First-principles data

Calculations on C$_{2}$F$_{4}$ in P2$_{1}$/c, No. 14 (pressurized to 4 GPa) with DSH yield a calculated lowest direct bandgap of 9.924 eV.
With optB88-vdW, we obtain for CsHS in P2$_{1}$/m, No. 11 a calculated lowest direct bandgap of 3.111 eV.
Calculations on Mg$_{2}$Zn$_{2}$S$_{3}$Se in P3m1, No. 156 with ωB97X yield a calculated lowest direct bandgap of 7.340 eV.
Calculations on Ca$_{3}$S$_{2}$Se in P$\bar{3}$m1, No. 164 (-2.4% isotropic strain within the (10$\bar{1}$0) plane) with LDA yield a calculated lowest direct bandgap of 2.662 eV.
Calculations on InGa$_{2}$N$_{3}$ in Imm2, No. 44 (+1% isotropic strain within the (100) plane) with HSE06 yield a calculated lowest direct bandgap of 1.752 eV.
With HISS, we obtain for ZrSnO$_{4}$ in Cmmm, No. 65 (pressurized to 2 GPa) a calculated lowest direct bandgap of 5.097 eV.
With HSE06, we obtain for Cs$_{3}$KAu$_{2}$AsP in Pm, No. 6 (+2% isotropic strain within the (001) plane) a calculated lowest direct bandgap of 1.513 eV.
With GW (G₀W₀@PBE), we obtain for GaAl$_{3}$N$_{4}$ in R3m, No. 160 (+1% isotropic strain within the (0001) plane) a calculated lowest direct bandgap of 4.460 eV. In experiments on Al0.75Ga0.25N (alloy, wurtzite, P63mc), the band gap is 5.25 eV (film, 300 K, deep-UV photoluminescence).